Computed values

We ran r2SCAN meta-GGA on substitutional phosphorus on the selenium site (PSe) in tetragonal RbNa₂TaSe₄ (#121) (1 out of 16) (remark: doubtful: it includes the strain energy of another functional's geometry) and found that its substitution energy E_sub is 2.93 eV.
We ran r2SCAN meta-GGA on the (100) surface of MgRh2Ni (I-4m2) (7.5 Å film) and found that its electronic density of states near the Fermi level (within about 0.2 eV) is 1.170 states/eV per atom.
When Li3Zn5Ag6 (Amm2) is calculated with revTPSS, the reflectivity at 589 nm is 85.25 %, the refractive index at a wavelength of 589 nm is 0.663, the extinction coefficient k at 589 nm is 3.899, the refractive index at a wavelength of 193 nm is 0.784 and the extinction coefficient k at 193 nm is 1.424.
When substitutional zinc on the copper site (ZnCu) (site 2 of 2) in triclinic Cu₄NiSi₂S₇ (#1) (1 out of 8) is calculated with PBEsol+DMFT, the maximum PM-phase persistent d-shell moment is 0.797 Bohr magnetons and the maximum equal-time d-shell moment is 1.050 Bohr magnetons.
When the (100) surface of Cs2AuMnBr6 (I4/mmm) (11.6 Å film) is calculated with HISS, the calculated bandgap energy is 1.73 eV.
We ran HSE06 hybrid DFT on a (110) film of Ta₅Nb₄Pt (approximately 9 Å thick, {110} in cubic notation, with vanadium replacing the outermost niobium) and found that its E_vac − EF is 4.57 eV.
We ran r2SCAN meta-GGA on a (010) slab of orthorhombic Nb₃Pd (#65) (4.4 Å thick film) and found that its surface energy γ is 2.16 J/m².
When substitutional chlorine on the selenium site (Cl_Se) in orthorhombic K₂AgVSe₄ (#70) (1 out of 16) is calculated with DFT (PBEsol) (remark: doubtful: it relaxed to a cell whose proportions differ from the given one's by over 8%), the calculated largest energy gap near the Fermi level is 0.871 eV and the calculated energy gap between occupied and unoccupied states is 0.000 eV.
We ran HSE03 on tetragonal SmRuGe (#129) and found that its electronic density of states near the Fermi level (within about 0.4 eV) is 0.722 states/eV per atom, its spin polarization near the Fermi level is 62.73 % and its maximum atom-resolved spin moment is 5.624 Bohr magnetons.
When tetragonal In₃Ge (#139) is calculated with r²SCAN-L, the formation energy per atom is 0.15 eV atom⁻¹.
When monoclinic Mn₂Fe₉Pt (#10) is calculated with WC, the electronic density of states near the Fermi level (within about 0.4 eV) is 1.028 states/eV per atom, the spin polarization near the Fermi level is 18.08 % and the maximum atom-resolved spin moment is 2.452 Bohr magnetons.
When the (10-11) surface of Ni2CuSn4 (R-3m) (10.7 Å film) is calculated with DFT-LDA, the electronic density of states near the Fermi level (within about 0.2 eV) is 0.406 states/eV per atom.
When a neutral Pt-on-Nb antisite (next to 10 Nb and 4 Pt) in Nb4Pt (Fmmm) (35-atom cell, Nb-rich) is calculated with r2SCAN meta-GGA, the E_form is 0.50 eV.
We ran r2SCAN meta-GGA on a (100) slab of tetragonal FePt₃ (#139) (7.7 Å thick film) and found that its E_vac − EF is 5.11 eV.
When substitutional phosphorus on the sulfur site (PS) (site 1 of 4) in trigonal Hf₂ZrNbS₈ (#164) (1 out of 24) is calculated with HSE06+D3(BJ), the substitution energy E_sub is 3.01 eV.
We ran HSE06 hybrid DFT on hexagonal triuranium octaoxide (#189) (remark: doubtful) and found that its calculated largest energy gap near the Fermi level is 1.680 eV. In the lab, U3O8 (Amm2) shows a band gap of 1.89 eV (film, UV-vis spectroscopy).
We ran r2SCAN meta-GGA on a neutral sulfur-site vacancy (VS) (next to 4 Cd) in monoclinic MgCd₃S₃Se (#8) (simulation box of 48 atoms) and found that its average outward displacement of the defect's nearest neighbors is -0.299 angstrom and its maximum atomic displacement in the host lattice is 0.636 angstrom.
When rhombohedral titanium aluminide (#166) is calculated with r2SCAN meta-GGA, the unit-cell edge length a is 2.915 angstrom, the c lattice constant is 27.45 angstrom, the crystal density is 3.692 g/cm^3, the mean distance to the closest neighbouring atom is 2.822 angstrom and the shortest nearest-neighbor distance is 2.800 angstrom. Experimentally, TiAl (γ, tetragonal, P4/mmm) has a density of 3.84 g/cm³.
We ran HSE06 hybrid DFT on a (110) film of Fe₄Ir (approximately 9 Å thick, {310} in cubic notation, with manganese replacing the outermost iron) and found that its E_vac − EF is 3.76 eV.
When the (100) surface of ZrPd3 (I4/mmm) (4.0 Å film) is calculated with r2SCAN meta-GGA, the surface energy γ is 1.99 J/m².
When Ru substituting for Sc in wolframite-type ScTaO4 (P2/c) (1 in 4) is calculated with DFT (PBEsol), the total magnetization of the cell is 1 Bohr magnetons and the maximum atom-resolved spin moment is 0.645 Bohr magnetons.
When substitutional chromium on the niobium site (CrNb) in cubic strontium aluminum niobate (#225) (1 out of 4) is calculated with r²SCAN+rVV10, the substitution energy E_sub is 4.85 eV.
When the (110) surface of Ba4Mg5La (P4/mmm) (8.9 Å film) is calculated with r2SCAN meta-GGA, the surface energy γ is 0.50 J/m².
When a (100) slab of tetragonal YPd₂Sn₂ (#129) (4.4 Å thick film) is calculated with r²SCAN+SOC, the E_vac − EF is 4.11 eV.
We ran SOGGA11 on a neutral oxygen-site vacancy (VO) (site 2 of 5) in triclinic iron pyroborate (#2) (pure-element reservoirs, 36-atom supercell) (remark: doubtful: it includes the strain energy of another functional's geometry) and found that its E_form is 4.35 eV.
When a neutral aluminum-site vacancy (VAl) (5-fold site) in tetragonal Sr₂Ag₄ZnAl₃ (#115) (simulation box of 40 atoms) is calculated with r2SCAN meta-GGA, the electronic density of states near the Fermi level (within about 0.4 eV) is 0.498 states/eV per atom.
We ran DFT-LDA on a neutral thallium-site vacancy (VTl) in rhombohedral TlO₃Cl (#160) (simulation box of 35 atoms) (remark: doubtful) and found that its total magnetization of the cell is 0.001 Bohr magnetons and its maximum atom-resolved spin moment is 0.000 Bohr magnetons.
When a neutral Zn-on-B antisite in LaIr2Zn2B (P4/mmm) (24-atom cell, from the pure elements) is calculated with PET-OMAD-S (machine-learned potential), the E_form is 1.84 eV.
When substitutional germanium on the carbon site (GeC) (site 2 of 3) in tetragonal NbSi₄C₅ (#119) (1 out of 25) is calculated with r²SCAN+SOC (remark: doubtful: it includes the strain energy of another functional's geometry), the substitution energy E_sub is 3.84 eV.
We ran r2SCAN meta-GGA on a neutral tungsten-site vacancy (v_W) (site 2 of 3) in orthorhombic VW₃N₄ (#25) (pure-element reservoirs, 32-atom supercell) and found that its E_form is -2.33 eV.
When SrO2 (Immm) is calculated with HISS, the calculated bandgap energy is 5.33 eV.
We ran DFT (PBEsol) on Zn substituting for Co in TaNbCo (Fmmm) (1 in 12) and found that its substitution energy E_sub is 1.11 eV.